Computed values

According to PBEsol, ZnGeCSe (space group I212121) (under 5 GPa pressure) has a unit-cell edge length a of 4.828 Å, a lattice parameter b of 5.034 Å, a unit cell dimension c of 10.44 Å, a mass per unit volume of 5.995 g/cc, an average distance from each atom to its closest neighbor of 2.068 Å and a minimum first-shell distance around Ge of 1.927 Å. At the LDA level, Sn5C4Ge (space group R3m) ((0001)-plane biaxial strain: +0.75%) shows a density of states within about 0.2 eV of the Fermi energy of 0.160 states/eV per atom. At the r2SCAN level, InAlNSb (space group P3m1) shows a volume of 21.6 A^3/atom. In the lab, HfO2 (P21/c) shows a volume of 11.53 Å³/atom (diffraction). According to PET-OMAD-S (machine-learned potential), rutile HfO2 (space group P42/mnm) (starting from the rutile prototype) has a volume of 12.4 A^3/atom. According to PBE+D3(BJ), SbB5N6 (space group Amm2) has a volume of 10.5 A^3/atom. According to PBEsol, Si2GeSn (space group Cm) (-0.5% uniaxial deformation along [100]) has a largest Si–ligand distance in the first coordination shell of 2.593 Å and an average transverse strain of 0.152 %. When YNbO4 (C2/c) at ambient pressure is measured, the volume is 12.36 Å³/atom (diffraction). At the PBEsol level, YNbO4 (space group P-4m2) (under 2 GPa pressure) shows a volume of 11.1 A^3/atom. At the HSE06 level, B4PSb3 (space group Amm2) shows a calculated minimum direct band gap of 1.159 eV. At the PBE level, InGaO3 (space group R-3) (+3.6% biaxial strain in the (0001) plane) shows a unit-cell edge length a of 5.496 Å, a unit cell dimension c of 13.91 Å, a mass per unit volume of 6.365 g/cc, an average distance from each atom to its closest neighbor of 2.054 Å, a minimum first-shell distance around In of 2.171 Å and a largest In–ligand distance in the first coordination shell of 2.326 Å. At the PBE level, InGa2AlO6 (space group Cm) (+1% uniaxial strain along [001]) shows a mh* (harmonic average over directions) of 3.008 m_0, a strain energy of 0.697 meV/atom and a σ_uniaxial (tensile > 0) of 2.074 GPa. According to rev-vdW-DF2, h-BN (space group P63/mmc) (+2.4% biaxial strain in the (0001) plane) has a (0001) out-of-plane strain of 0.383 %. At the SevenNet-l3i5 (machine-learned potential) level, K2Nb2O3Se3 (space group R3m) shows a volume of 20.0 A^3/atom. At the PBEsol level, LaSe (space group Fm-3m) (in the LaTe lattice) shows a density of states within about 0.2 eV of the Fermi energy of 0.767 states/eV per atom and a mean Fermi velocity ⟨vF⟩ of 5.558 10⁵ m/s. According to PET-OMAD-S (machine-learned potential), Co2SSb2O (space group Pm) has a lowest zone-center optical phonon frequency (negative if imaginary) of 78.08 1/cm. In the lab, PbCl2 (Pnma) shows a band gap of 4.86 eV (probably a direct gap, at an unstated temperature, from optical spectra, on microcrystals embedded in NaCl). At the PBE level, orthorhombic PbCl2 shows a calculated minimum direct band gap of 3.880 eV. At the PBEsol level, OsMnO4 (space group Cmmm) shows a ΔEf of -1.38 eV per atom. According to rigid-ion Morse (force field), MgZn3O4 (space group R3m) (+1% uniaxial deformation along [1-100]) has a volume of 11.8 A^3/atom. According to r2SCAN, Cs2AgBiCl6 double perovskite (space group Fm-3m) ((111)-plane biaxial strain: -3.6%) has a calculated minimum direct band gap of 3.110 eV. According to GFN1-xTB (tight binding), Ga2AlPAs2 (space group Imm2) (-0.5% biaxial strain in the (001) plane) has a strain energy of 0.328 meV/atom and an average in-plane stress (σxx + σyy)/2 (tensile > 0) of -0.470 GPa. At the SevenNet-0 (machine-learned potential) level, HfTa2C3 (space group P-3m1) (-1.5% uniaxial strain along [1-100], other dimensions held) shows a strain energy of 3.838 meV/atom and a σ_uniaxial (tensile > 0) of -7.090 GPa. According to PBEsol, Pb3LaTa3O12 (space group R3m) has a volume of 13.1 A^3/atom. According to r2SCAN, TiNb3Ru4 (space group P4/mmm) (-2.4% biaxial strain in the (001) plane) has a calculated energy gap of 0.00 eV. Experiment gives SnO2 (rutile (cassiterite), P42/mnm) a highest zone-centre phonon of 773 cm⁻¹ (Raman). According to PBEsol, SnO2 (space group P42/nmc) (remark: without LO-TO splitting) has a highest phonon wavenumber at q = 0 (without LO–TO splitting) of 703 1/cm. At the HSE06 level, NiPS3 (space group C2/m) (+3% uniaxial deformation along [100]) (remark: not the ground state) shows a total magnetic moment per atom of 0.40 Bohr magnetons per atom.